formula  symmetry  system  functional  remark  E$_{vac}$ − E$_{VBM}$ [eV]  measured
Ga$_2$CS(11-20)  R3m  slab thickness = 5.3 Å  HSE06@PBE  -  5.44  -
AlAs(110)  -  slab thickness = 6.0 Å  PBEsol  -  5.38  AlAs (F-43m): ionisation energy = 6 eV
WMoS2Se2  Cm  sheet, 2 layers  HSE06@PBE  doubtful  5.39  -
β-GaS  P63/mmc  sheet, 3 layers  PBE+D3  -  5.86  GaS (P63/mmc): ionisation energy = 6.5 eV
CdZnSe$_2$(11-20)  R3m  slab thickness = 8.3 Å  r²SCAN  -  6.01  -
Cu$_2$GaBSe$_4$(100)  I-4  slab thickness = 13.3 Å  LDA  -  5.50  -
cubic SrF$_2$(311)  -  slab thickness = 10.4 Å  r²SCAN  -  7.26  SrF2 (Fm-3m): ionisation energy = 10.96 eV (printed as work function, Fermi energy plus half the gap)
CaCN$_2$(11-20)  R-3m  slab thickness = 7.4 Å  PBE0@PBE  -  5.73  -
SnS(010)  Pnma  slab thickness = 10.0 Å  MS2  -  5.04  SnS (Pnma): ionisation energy = 4.71 eV (single crystal, 300 K, XPS)
ZrSeTe  P3m1  2D slab, 1-layer-thick film  r²SCAN+rVV10  -  5.03  -
Pb$_3$Cd$_2$Se$_5$(010)  C2/m  slab thickness = 6.0 Å  LDA  -  4.96  -
ferroelectric LiNbO$_3$(11-20)  R3c  slab thickness = 10.1 Å  LDA  -  7.29  -
Sb$_2$Te$_3$  Pnma  2D slab, 1-layer-thick film  PBE+D3(BJ)  -  4.79  -
HfO$_2$(100)  P4$_2$/nmc  slab thickness = 3.6 Å  HSE06@PBE  -  7.23  -
InAlTe$_3$  Cm  2D slab, 1-layer-thick film  PBEsol+D3  -  4.83  -
PbSnSeTe(11-20)  R3m  slab thickness = 8.7 Å  HSEsol  -  4.90  -
CrGaS$_2$Br$_2$  Pmm2  2D slab, 2L  HSE06  doubtful  6.71  -
greenockite (CdS)  -  (11-20) slab, slab thickness = 6.2 Å  PBEsol  -  6.09  CdS (P63mc): ionisation energy = 7.21 eV
Ga2Al3As5  Cm  (11-20) surface, 8.0 Å film  LDA  -  5.40  -
AlGaAs$_2$(11-20)  P3m1  slab thickness = 12.0 Å  HSE06@PBE  -  5.56  -
2H-MoTe$_2$  -  2D slab, 2L  HSE06@PBE  -  4.92  MoTe2 (P63/mmc): ionisation energy = 4.9 eV ((0001) face, photoemission)
CdHg$_4$Se$_5$(100)  I-4m2  slab thickness = 4.4 Å  r²SCAN+D3(BJ)  -  5.70  -
In$_2$TeSe  P3m1  2D slab, 1-layer-thick film  PBEsol+D3  doubtful  5.66  -
Pb4SnSe5  I4/mmm  (110) surface, 12.1 Å film  PBEsol  -  4.25  -
BiSbS$_3$  Cm  2D slab, 1-layer-thick film  PBE+D4  doubtful  6.33  -
In$_2$Al$_2$N$_3$As(010)  Cm  slab thickness = 5.3 Å  LDA  -  5.27  -
InP(110)  -  slab thickness = 12.5 Å  LDA  -  5.35  ionisation energy = 5.85 eV ((110) face, photoemission)
MoSeTe  P-3m1  2D slab, 4L  PBE+D3(BJ)  -  4.11  -
In$_5$P$_4$As(11-20)  R3m  slab thickness = 8.5 Å  PBE  -  5.16  -
monoclinic GaAlO$_3$(100)  -  slab thickness = 5.8 Å  PBE  -  6.84  -
GaAlS$_3$(010)  Cc  slab thickness = 9.6 Å  PBEsol  -  6.38  -
In2Si2O7  C2/m  (110) surface, 15.6 Å film  LDA  -  7.52  -